* TaLaO₄ (P4/nbm): HSE06 volume per atom 13.9 Å^3/atom; vs experiment: TaLaO4 (Cmc21): volume 13.70 Å³/atom (diffraction)
* B4 MgSe: r²SCAN volume per atom 26.2 Å^3/atom
* TlRuSc₂ (P4/mmm): r²SCAN volume per atom 19.7 Å^3/atom
* Zn₂BaO₃ (Immm): r2SCAN+rVV10 volume per atom 13.2 Å^3/atom